Simulation summary

Y4Al2O9 [P21/c] by HSEsol → calculated band gap 6.0 eV
Al4Sb2Te3 [Imm2] by HSE → calculated band gap 1.6 eV
Ca3Cd2As2Se2 [R-3m] by DD-RSH-CAM with spin-orbit coupling → calculated band gap 2.1 eV
yttrium titanium oxide (Y3TiO6) [Ia-3] by r2SCAN+U → calculated band gap 1.8 eV
scandium titanium nitride (ScTi7N8) [Fm-3m] by r²SCAN → calculated band gap 0.0 eV
AcHf15LaO48Sr15 [P1] by r2SCAN0 → calculated band gap 6.8 eV
Tb13Mg45Si [R3m] by r²SCAN (remark: 4f levels left out) → calculated band gap 0.0 eV
β-HgS [F-43m] by HSE → calculated band gap 0.4 eV; vs experiment: HgS (F-43m): optical gap = 0.54 eV (film, absorption edge from transmission and reflection)
cesium molybdenum selenide (CsMo3Se3) [P63/m] by HSE → calculated band gap 0.0 eV
Cr4MnO14Rb3Sb2 [P-1] by HSE → calculated band gap 3.6 eV
copper indium molybdenum oxide (CuInMo2O8) [C2/m] by HSE → calculated band gap 2.5 eV
Ba5Ge2N6 [C2/m] by HSE06 with spin-orbit coupling → calculated band gap 2.2 eV